DFT results

## Mg₆LaGe₂ in P4/mmm
r2SCAN meta-GGA results
modulus of elasticity in shear: 36 GPa
modulus of elasticity: 87 GPa

## BeAg₂GeSe₄ in I4̄
HSE06 hybrid DFT results
V/N: 23.1 Å³/atom

## Ti₄N₃(100) surface in Pm3̄m
r2SCAN meta-GGA results
adsorption energy of CO calculated with the r²SCAN functional: -4.115 eV

## SnNi₂Tb₂ in P4/mbm
r2SCAN+rVV10 results
crystal density: 9.46 g/cm^3
energy above the lowest-energy combination of other phases: 23 meV per atom
Fermi-level density of states: 0.55 per eV per atom

## TiGe₂ (titanium digermanide) in P6₂22, (213̄1) surface
r2SCAN meta-GGA results
surface energy per unit area: 1.44 J m-2

## Zr2Al3 in Cmmm
r2SCAN meta-GGA results
V/N: 18.5 Å³/atom

## Gd₂Mo₃O₁₂ (gadolinium molybdate) in P4̄2₁m
HSE06 hybrid DFT results
computed direct band gap: 5.10 eV
computed energy gap including spin-orbit interaction: 5.08 eV

## ZrTeS in P21/m, orbitals: S Te Zr
r2SCAN+rVV10 results
exfoliation energy normalised by in-plane area: 18.3 meV/Å^2
monolayer VBM S(s) fraction: 0.00 %
S p-projected share of the highest occupied states of the isolated monolayer: 21 %
monolayer VBM Te(s) fraction: 0.00 %
Te p-projected share of the highest occupied states of the isolated monolayer: 70 %
monolayer VBM Zr(s) fraction: 0.00 %

## OsHo₆O₁₂ in R3̄
r2SCAN+rVV10 results
remark: 4f moments left out; the magnetic order is undecided
magnetic moment: 0.11 Bohr magnetons per atom

## Ga₃₁TiSb₂₄As₈ in P1
HSE06 hybrid DFT results
computed E_g: 0.96 eV

## LaCuOS (lanthanum copper oxysulfide) in P4/nmm
DD-r2SCANH with spin-orbit coupling results
computed E_g: 3.08 eV
experimental value: band gap = 3.14 eV (tetragonal layered LaCuOS-type, powder, optical absorption edge)

## HgP₂ in P4₃2₁2
r2SCAN meta-GGA results
remark: no self-trapped carrier was found
E_ST(h⁺): 0.00 eV